DFT results

SOGGA gives W4GaC2As in No. 187 an average DOS within approximately ±0.2 eV of the Fermi level of 0.529 states/eV per atom.
LDA predicts that Ga3AsSe3Te3 in No. 160 has an average DOS within approximately ±0.2 eV of the Fermi level of 0.288 states/eV per atom.
HSE12s predicts that ScTiW4 in No. 216 has an average DOS within approximately ±0.2 eV of the Fermi level of 0.670 states/eV per atom.
BLYP gives MgRhZn in No. 189 an average DOS within approximately ±0.2 eV of the Fermi level of 0.358 states/eV per atom.
HSE06 gives IrRhCu2 in No. 99 an average DOS within approximately ±0.2 eV of the Fermi level of 0.501 states/eV per atom and a mean Fermi velocity ⟨vF⟩ of 4.451 10⁵ m/s.
When Fe3Ga (Fm-3m) is measured, the ordered moment is 1.7 μB (for Fe). MS-B86bl gives D019 Fe3Ga in P63/mmc an average DOS within approximately ±0.2 eV of the Fermi level of 0.552 states/eV per atom, a near-EF spin polarization of -44.70 % and a maximum local spin moment of 2.376 μB.
LDA (VWN)+SOC predicts that VTa2Mo in No. 123 has an average DOS within approximately ±0.2 eV of the Fermi level of 1.194 states/eV per atom and a mean Fermi velocity ⟨vF⟩ of 4.551 10⁵ m/s.
LDA predicts that Ti6AgGa in No. 187 (remark: doubtful: the average over energy may be far from the value at the Fermi level itself, and can even change the other way) has an average DOS within approximately ±0.2 eV of the Fermi level of 1.508 states/eV per atom.
WC predicts that V2Fe3Al in No. 123 has an average DOS within approximately ±0.2 eV of the Fermi level of 0.778 states/eV per atom, a near-EF spin polarization of 60.28 % and a maximum local spin moment of 1.127 μB.
LDA (VWN) gives WMo2Pt in No. 40 an average DOS within approximately ±0.2 eV of the Fermi level of 0.936 states/eV per atom.
AM05 predicts that Ti3C2N in No. 164 has an average DOS within approximately ±0.2 eV of the Fermi level of 0.236 states/eV per atom.
PBEsol predicts that BaAuIn2Si in No. 107 has an average DOS within approximately ±0.2 eV of the Fermi level of 0.349 states/eV per atom, a VRH shear modulus G of 29.30 GPa, an aggregate Young's modulus Y (VRH) of 75.97 GPa, an elastic tensor component C11 of 82.35 GPa, an elastic tensor component C12 of 49.34 GPa and an elastic tensor component C13 of 48.95 GPa.
HISS+SOC predicts that W3Ti in No. 40 (constrained to the W3Mo lattice) (remark: doubtful) has an average DOS within approximately ±0.2 eV of the Fermi level of 0.644 states/eV per atom.
r2SCAN+D3(BJ)-ATM gives Ti3Pd5 in No. 123 (under biaxial strain of -0.8% in the (110) plane) an average DOS within approximately ±0.2 eV of the Fermi level of 0.601 states/eV per atom.
PBEsol gives WPtCd in No. 129 (under biaxial strain of -3% in the (001) plane) an average DOS within approximately ±0.2 eV of the Fermi level of 0.397 states/eV per atom, a strain energy Es of 38.87 meV/atom and a direction-averaged in-plane stress σip (positive for tension) of -13.09 GPa.
GAM gives BaLa in No. 187 an average DOS within approximately ±0.2 eV of the Fermi level of 3.636 states/eV per atom.
optB88-vdW gives In3Ga2N4As in No. 160 an average DOS within approximately ±0.2 eV of the Fermi level of 0.050 states/eV per atom.
OFR2 predicts that CaLaPd2As2 in No. 164 has an average DOS within approximately ±0.2 eV of the Fermi level of 0.281 states/eV per atom.
LAK gives Hf2Ag in I4/mmm an average DOS within approximately ±0.2 eV of the Fermi level of 0.324 states/eV per atom and a mean Fermi velocity ⟨vF⟩ of 5.562 10⁵ m/s.
HISS predicts that Ti2CSi MAX phase (under biaxial strain of +0.5% in the (0001) plane) (remark: doubtful) has an average DOS within approximately ±0.2 eV of the Fermi level of 0.273 states/eV per atom.
HSE06 gives IrPt3 in No. 221 (constrained to the IrRh3 lattice) an average DOS within approximately ±0.2 eV of the Fermi level of 0.883 states/eV per atom.
HSE06 gives Ti2Re in No. 164 an average DOS within approximately ±0.2 eV of the Fermi level of 0.573 states/eV per atom and a mean Fermi velocity ⟨vF⟩ of 4.164 10⁵ m/s.
SCAN+rVV10 predicts that Pd3Au in I4/mmm (-2.25% biaxial strain in the (100) plane) has an average DOS within approximately ±0.2 eV of the Fermi level of 1.383 states/eV per atom, a mean Fermi velocity ⟨vF⟩ of 2.602 10⁵ m/s, a strain energy Es of 5.309 meV/atom and a direction-averaged in-plane stress σip (positive for tension) of -2.915 GPa.
WC gives TiNi2P2 in No. 164 (remark: doubtful: the average over energy may be far from the value at the Fermi level itself, and can even change the other way) an average DOS within approximately ±0.2 eV of the Fermi level of 0.793 states/eV per atom.
TM predicts that TiNb2CN2 in No. 107 has an average DOS within approximately ±0.2 eV of the Fermi level of 0.386 states/eV per atom.
r2SCAN+SOC predicts that YZr2N3 in No. 164 has an average DOS within approximately ±0.2 eV of the Fermi level of 0.262 states/eV per atom.
r2SCAN+SOC gives TiZn3Ga3 in No. 166 an average DOS within approximately ±0.2 eV of the Fermi level of 0.293 states/eV per atom.
HSE06 gives SrCaSi4 in No. 119 an average DOS within approximately ±0.2 eV of the Fermi level of 0.246 states/eV per atom.
PBEsol+SOC predicts that SrCd2O3 in Cmmm has an average DOS within approximately ±0.2 eV of the Fermi level of 0.146 states/eV per atom.
vdW-DF3-opt2 gives Y2NiSi in Amm2 an average DOS within approximately ±0.2 eV of the Fermi level of 0.797 states/eV per atom and a mean Fermi velocity ⟨vF⟩ of 2.366 10⁵ m/s.
r²SCAN predicts that WCo3Si4 in R3 has an average DOS within approximately ±0.2 eV of the Fermi level of 0.708 states/eV per atom.
r2SCAN+rVV10 predicts that Ti6PtAg in No. 200 (remark: doubtful: the average over energy may be far from the value at the Fermi level itself, and can even change the other way) has an average DOS within approximately ±0.2 eV of the Fermi level of 1.067 states/eV per atom.